Calculated properties

compound  symmetry  case  theory  remark  magnetization M [μB per atom]  measured
MgGdAsO  P4/nmm  -  LDA+U+SOC  -  1.74  -
Ni7PtCoPd3  Pmm2  fixed Fe3CoPtNi7 cell  HSE  -  0.80  -
MnTaSe5  P2_1/m  -  HSE  not the ground state  0.56  -
RuCu5Al4  P3m1  -  r²SCAN  -  0.11  -
Cu9Mn2Sb  P4/mmm  fixed Mn2Ni9Sb cell  N12  -  0.58  -
MoMn  P4/nmm  fixed MnCr cell  PBEsol+SOC  -  0.37  -
Ag2Ni3Co  P3m1  -  N12  -  0.52  -
Ni3PtFe2Co2  I4mm  -  GGA-PBEsol  -  1.41  -
HfTiNaTe4  Cm  fixed NaCrHfTe4 cell  HSE  -  0.14  -
Co5W  Amm2  -  r²SCAN  -  1.24  -
Au5AgCo  R3m  spins antiparallel between neighbouring (0001) planes  r²SCAN  -  0.00  -
VCdO3  I4/mcm  -  WC  -  0.19  VCdO3 (Pnma): net moment 0.2 μB/atom (roughly, at 2 K, by SQUID magnetometry, on a polycrystal)
AgGdSe2  I4_1md  at 1.5 gigapascals  MS0  -  1.75  -
MnS2  P6_3mc  ++−− spin pattern  HSE  -  0.00  -
UGe2  Cmmm  under biaxial strain of +4.5% in the (100) plane, other dimensions fixed  SOGGA11  -  0.59  unstrained UGe2 (orthorhombic, ferromagnetic, Cmmm): saturation moment per atom 0.4667 μB
MnK2CsSe4  I-42m  uud state  GGA-PBEsol  -  0.08  -